First-principles data

TaTi3Si4C8 (space group R3m, No. 160), at a pressure of 8 GPa by HSE → volume 11.3 Å³/atom
BaPtCdGa2 (space group I-4m2, No. 119) by vdW-DF2 (remark: doubtful: it relaxed to a cell whose proportions differ from the given one's by over 8%) → density of states within about 0.2 eV of the Fermi level 0.506 states/eV per atom
C4H5N3Te (space group P-1) by HSE03+SOC → computed smallest direct gap 3.496 eV, hole mass (harmonic mean over directions) 2.390 m_e
ordered Mg0.5Cd0.5SiAs2 (space group I-4, No. 82) by r²SCAN → volume 23.6 Å³/atom
Sr2CoPd3Ga4 (space group P-4m2, No. 115) by PET-OMat-S (machine-learned potential) (remark: doubtful: it relaxed to a cell whose proportions differ from the given one's by over 8%) → elastic constant C44 31.66 GPa, Poisson's ratio (Hill average) 0.356, longitudinal speed of sound in a polycrystal 3.895 km/s, transverse speed of sound in a polycrystal 1.843 km/s, elastic Debye temperature 227.7 K
Sr2HfIrO6 (space group C2/m), at 10 GPa by r²SCAN → net magnetic moment 0.10 μB/atom
Mn3Ni (space group P-4m2, No. 115) by BEEF-vdW → density of states within about 0.4 eV of the Fermi level 1.159 states/eV per atom, largest spin moment on one atom 1.410 μB
lead(II) metavanadate (PbV2O6) (space group P-31m, No. 162) by HSE → computed band gap 1.07 eV; vs experimental value: PbV2O6 (Pnma): band gap = 2.6 eV
Cu2HgSnS4 (space group I-42m), -3% biaxial strain in the (001) plane, other dimensions held by N12-SX → computed smallest direct gap 0.942 eV; vs experimental value: unstrained Cu2HgSnS4 (I-42m): band gap = 0.9 eV (powder, diffuse reflectance)
C18H14O2S2 (space group P-1), at 4 GPa by DFT-LDA → computed smallest direct gap 0.921 eV
L12 FePt3, at a pressure of 7.5 GPa by r²SCAN (remark: not the ground state) → lattice constant a 3.854 Å, density 18.60 g/cm³, mean distance to the nearest neighbour 2.725 Å, shortest distance from Pt to its first shell of neighbours 2.725 Å, longest distance from Pt to its first shell of neighbours 2.725 Å, change in volume -2.806 %; vs experimental value: FePt3 (L1_2, Pm-3m) at ambient pressure: a = 3.88 Å; FePt3 (isoferroplatinum, Pm-3m) at ambient pressure: density = 18.42 g/cm³ (calculated from X-ray cell)
Ag2GeSSe2 (space group Cmc21, No. 36), ε_biax = -2.4% in the (001) plane by HSE → volume 24.0 Å³/atom
ordered Sn3Al0.5Ga0.5N (space group Amm2, No. 38) by GGA-PBEsol → volume 20.0 Å³/atom
Hf2RePt (space group P4/mmm, No. 123) by HSE → bulk modulus 207 GPa
Cu2CoI4 (space group Fmm2, No. 42), (001)-plane biaxial strain: +2.25%, cell clamped out of plane by HSE → largest spin moment on one atom 2.572 μB, median energy of the optical transitions 7.825 eV
Sc2InGa2N5 (space group P-1), P-1 order with 56% unlike pairs by PET-OMAD-S (machine-learned potential) → transverse speed of sound in a polycrystal 4.255 km/s, elastic Debye temperature 635.6 K